{"formula": "Au₂HgSnSe₄", "sg": "I4̄2m, tetragonal", "xc": "MACE-MPA-0 (machine-learned potential)", "atomic volume [Å^3/atom]": 28.9}
{"formula": "TiWAl₂", "sg": "Pmmm, orthorhombic", "xc": "PBE", "atomic volume [Å^3/atom]": 15.7}
{"formula": "ordered WS₁.₇₅Se₀.₂₅", "sg": "P3m1, trigonal", "case": "(0001) biaxial strain, ε = +1%", "xc": "PBE+D3(BJ)", "remark": "doubtful", "CBM effective mass [m₀]": 0.44}
{"formula": "Ba₂LaNbO₆", "sg": "C2/m, monoclinic", "case": "(100) biaxial strain, ε = -3%", "xc": "PBEsol", "distance from La to its farthest first-shell neighbor [angstrom]": 2.444, "out-of-plane strain normal to (100) [%]": 2.433}
{"formula": "YScAl2N4", "sg": "Pmm2", "case": "-4.5% uniaxial strain along [100]", "xc": "LDA", "directional harmonic mean hole mass ⟨1/m_h*⟩⁻¹ [m₀]": 0.419, "ΔE vs. the undeformed cell [meV atom⁻¹]": 32.19, "stress along the uniaxial loading direction (positive for tension) [GPa]": -22.46}
{"formula": "ordered Mg₀.₂₅Zn₀.₇₅O", "sg": "Pm, monoclinic", "case": "(010) biaxial strain, ε = +1.5%", "xc": "PBEsol", "CBM effective mass [m₀]": 0.19}
{"formula": "Ir₂Co₃", "sg": "Immm, orthorhombic", "case": "(001) biaxial strain, ε = -0.75%", "xc": "r²SCAN", "net spin moment [μ_B/atom]": 1.23}
{"formula": "PbZrO₂Se", "sg": "P4/mmm, tetragonal", "xc": "MACE-MPA-0 (machine-learned potential)", "atomic volume [Å^3/atom]": 19.8}
{"formula": "L12 FePd₃", "xc": "PBE", "remark": "without LO-TO splitting", "highest-frequency Γ mode without LO–TO splitting [1/cm]": 208}
{"formula": "Li2TaNbO6", "sg": "Amm2", "xc": "mBJ", "calculated bandgap [eV]": 4.45}
{"formula": "Y₆ScAlN₈", "sg": "C2/m, monoclinic", "xc": "PET-MAD-S 1.6+D3(BJ) (machine-learned potential)", "remark": "without LO-TO splitting", "highest-frequency Γ mode without LO–TO splitting [1/cm]": 615}
{"formula": "HfGeZrTiO₈", "sg": "I4̄, tetragonal", "case": "(001) biaxial strain, ε = +1.6%", "xc": "PBEsol", "CBM effective mass [m₀]": 2.47}
{"formula": "SnSi₅", "sg": "Imm2, orthorhombic", "xc": "PBEsol", "min. optical phonon freq. at Γ (imag. as negative) [1/cm]": 86.32}
{"formula": "simple cubic Bi", "case": "P = 3 GPa", "xc": "PBE", "atomic volume [Å^3/atom]": 33.2, "measured": "Bi (R-3m) at ambient pressure: volume = 35.39 Å³/atom (diffraction)"}
{"formula": "HgGa₅", "sg": "P6̄m2, hexagonal", "xc": "PBEsol", "formation energy from the elements [eV atom⁻¹]": 0.05}
{"formula": "Co₃Au", "sg": "Pm3̄m, cubic", "case": "uniaxial [111] strain of +1.5%", "xc": "PET-OMat-S (machine-learned potential)", "ΔE vs. the undeformed cell [meV atom⁻¹]": 2.480, "stress along the uniaxial loading direction (positive for tension) [GPa]": 4.124}